Calculated properties

When monoclinic ordered PtSi0.25Ge0.75 (Pm) is calculated with SevenNet-l3i5 (machine-learned potential), the atomic volume is 16.6 Å3/atom.
When tetragonal mercury (I4/mmm) is calculated with MACE-MPA-0 (machine-learned potential) (remark: doubtful: it relaxed to a cell whose proportions differ from the given one's by over 8%), the atomic volume is 29.8 Å3/atom. When Hg (P21/c) is measured, the volume is 45.13 Å³/atom (diffraction).
We ran PET-MAD-S 1.6 (machine-learned potential) on tetragonal Ba2PbSnO6 (P4/mmm) (-0.75% biaxial strain in the (001) plane) and found that its atomic volume is 14.8 Å3/atom.
We ran PET-OMat-S (machine-learned potential) on tetragonal ordered Ta0.5Nb0.5Ga3 (P4/mmm) (+3% biaxial strain in the (001) plane) and found that its atomic volume is 16.8 Å3/atom.
We ran revPBE on cubic CsO4Cl (F-43m) and found that its atomic volume is 23.2 Å3/atom. When it is measured, the volume is 21.01 Å³/atom (diffraction).
We ran PET-OMat-S (machine-learned potential) on Ba2SrIrO6 (Fm-3m) (-1% uniaxial strain along [001]) (remark: not the ground state) and found that its atomic volume is 16.2 Å3/atom. As measured, unstrained Ba2SrIrO6 (R-3m) has a volume of 15.63 Å³/atom (298 K, diffraction).
We ran PBE+D3(BJ) on HgBrI (P-4m2) and found that its atomic volume is 36.5 Å3/atom.
We ran MACE-MPA-0 (machine-learned potential) on monoclinic In3Ag5O4 (C2/m) and found that its atomic volume is 19.8 Å3/atom.
When trigonal PbMgSeTe (P3m1) is calculated with PBEsol, the atomic volume is 34.3 Å3/atom.
When Sn2Si3CGe4 (R3m) is calculated with PBE, the atomic volume is 22.7 Å3/atom.
We ran PBEsol on Pb6PAs3 (R-3m) (+0.5% biaxial strain in the (0001) plane) and found that its atomic volume is 32.3 Å3/atom.
When orthorhombic ordered YRe2Si0.5Ge0.5C (Amm2) (at 6 GPa) is calculated with r2SCAN, the atomic volume is 15.4 Å3/atom.
We ran PBEsol on rhombohedral MnNiSe2 (R-3m) (remark: doubtful) and found that its atomic volume is 16.4 Å3/atom.
We ran PBE on cubic Sr2MgReS6 (Fm-3m) (started as I4/mmm) and found that its atomic volume is 22.3 Å3/atom.
We ran PBEsol on GdYO3 (P3m1) and found that its atomic volume is 13.6 Å3/atom.
We ran PBE on trigonal Pb2HfSnTe6 (P-3m1) (at 3 GPa) and found that its atomic volume is 30.2 Å3/atom.
When orthorhombic Fe3Co5 (Pmm2) (+0.75% uniaxial strain along [001]) is calculated with PBE, the atomic volume is 11.4 Å3/atom.
We ran r2SCAN on NaCl-type thulium arsenide and found that its atomic volume is 24.2 Å3/atom. In the lab, it shows a volume of 23.28 Å³/atom (diffraction).
We ran SevenNet-l3i5 (machine-learned potential) on rhombohedral Cr6PAs5 (R32) and found that its atomic volume is 15.7 Å3/atom.
When CsCl-type ruthenium aluminide is calculated with WC, the atomic volume is 13.2 Å3/atom. As measured, it has a volume of 13.39 Å³/atom (diffraction).
When tetragonal PbGeSi14 (P-42m) (+1% biaxial strain in the (100) plane) is calculated with PBEsol, the atomic volume is 21.4 Å3/atom.
When monoclinic ordered Mg0.5Zn0.5Se0.25Te0.75 (Pm) (+2% biaxial strain in the (001) plane) is calculated with MACE-MPA-0 (machine-learned potential), the atomic volume is 31.4 Å3/atom.
We ran SevenNet-0 (machine-learned potential) on rhombohedral strontium nitride bromide (R-3m) and found that its atomic volume is 25.1 Å3/atom. As measured, it has a volume of 24.37 Å³/atom (diffraction).
We ran PBE on cubic gallium antimonide (+3% uniaxial strain along [111]) and found that its atomic volume is 30.5 Å3/atom.
We ran r²SCAN+D3(BJ) on 2H-lead iodide (-1.5% biaxial strain in the (0001) plane) and found that its atomic volume is 42.2 Å3/atom. In experiments on unstrained PbI2 (P-3m1), the volume is 41.79 Å³/atom (diffraction).
We ran PBE+D3(BJ) on trigonal MgB2Cl8 (P-3m1) and found that its atomic volume is 24.6 Å3/atom.
When beta-Y2Si2O7 (C2/m) (-0.8% uniaxial strain along [001]) is calculated with PBE, the atomic volume is 13.3 Å3/atom. In the lab, unstrained Y2Si2O7 (C2/m) shows a volume of 12.91 Å³/atom (100 K, diffraction).
We ran PBEsol on zincblende magnesium telluride and found that its atomic volume is 33.4 Å3/atom. In experiments on MgTe (P63mc), the volume is 33.00 Å³/atom (diffraction).
When Sm2YCdZn4 (R-3m) (-1% uniaxial strain along [0001]) is calculated with PET-OMat-S (machine-learned potential), the atomic volume is 22.3 Å3/atom.
When WS2 (P63/mmc) (+1.5% uniaxial strain along [1-100]) is calculated with GFN1-xTB (tight binding), the atomic volume is 17.2 Å3/atom. When unstrained WS2 (P63/mmc) is measured, the volume is 17.68 Å³/atom (diffraction).
We ran r²SCAN+rVV10 on tetragonal ZnCdPbO3 (P4mm) and found that its atomic volume is 15.8 Å3/atom.
When monoclinic Pb3Ta2O8 (C2) is calculated with PBE+U (remark: doubtful: it relaxed to a cell whose proportions differ from the given one's by over 8%), the atomic volume is 17.0 Å3/atom.